At the DFT (r2SCAN) level, a 2D sheet of W$_3$S$_4$Se$_2$ (remark: doubtful) shows a conduction band minimum below the vacuum level of 3.40 eV.
According to DFT (PBE), a 2D sheet of GeSe (-2% uniaxial strain in its plane, at right angles to a shortest lattice vector) has a calculated energy band gap of 0.81 eV.
According to DFT (PBEsol), MgPbN$_2$ [P3m1] (at 12 GPa) has a softest optical mode frequency at q = 0 (negative if unstable) of 84.78 cm⁻¹.
According to PBE+D3(BJ), ScIn2P2As [P-6m2] has an a-axis lattice constant of 4.429 Å, a unit cell dimension c of 9.526 Å, a mass density of 4.222 g/cm^3, an average nearest-neighbour interatomic distance of 2.557 Å, a shortest P–neighbor distance in the first coordination shell of 2.557 Å and a maximum first-shell P–neighbour separation r$_{max}$ of 2.816 Å.
According to HSE06@PBE, cubic ZrO$_2$ has a calculated minimum vertical band gap of 5.720 eV. When ZrO2 (monoclinic, P21/c) is measured, the smallest direct gap is 5.3 eV (electron energy loss spectroscopy).
According to DFT (PBE), TaMoN2 [Pmm2] has a mass density of 11.99 g/cm^3, an average nearest-neighbour interatomic distance of 2.203 Å, an a-axis lattice constant of 2.872 Å, a cell length b of 2.913 Å, a unit cell dimension c of 5.045 Å and an average Mo-site bond length (6 nearest neighbors) of 2.219 Å.
At the DFT (PBEsol) level, cubic perovskite CaMoO3 [Pm-3m] shows a softest optical mode frequency at q = 0 (negative if unstable) of -63.18 cm⁻¹.
According to DFT (PBE), VNbN$_2$ [P4/mmm] has a net magnetization of 0.26 μB per atom.
At the LAK level, a 2D sheet of InScSTe$_2$ (+2% biaxial strain in its plane) (remark: doubtful) shows an ionization potential of 5.48 eV.
At the DFT (r2SCAN) level, HfTa$_3$O$_8$ [Pmmm] shows an electronic DOS in a window of about ±0.4 eV centered on the Fermi energy of 0.355 states/eV per atom.
According to DFT (PBE), AgLuO2 [I41/amd] has a cell volume per atom of 14.2 A^3/atom.
At the RPBE level, a sheet of ZrSe2 shows an average two-dimensional elastic modulus E$_{2D}$ of 59.74 N/m.
According to DFT (PBEsol), a sheet of ZrSnS2Se2 (+2% uniaxial strain along a shortest lattice vector) (remark: doubtful) has a work function Φ of 6.18 eV.
According to MACE-MPA-0 (machine-learned potential), K$_2$S [P6$_3$/mmc] has a cell volume per atom of 29.7 A^3/atom. Experimentally, K2S (Fm-3m) has a volume of 33.65 Å³/atom (diffraction).
According to DFT (r2SCAN), Nb3AsP2 [Cm] (-1% biaxial strain in the (010) plane) has a cell volume per atom of 16.3 A^3/atom.
At the hybrid DFT (HSE06) level, CsRbSnI$_6$ [F$\bar{4}$3m] shows a calculated energy band gap of 0.66 eV.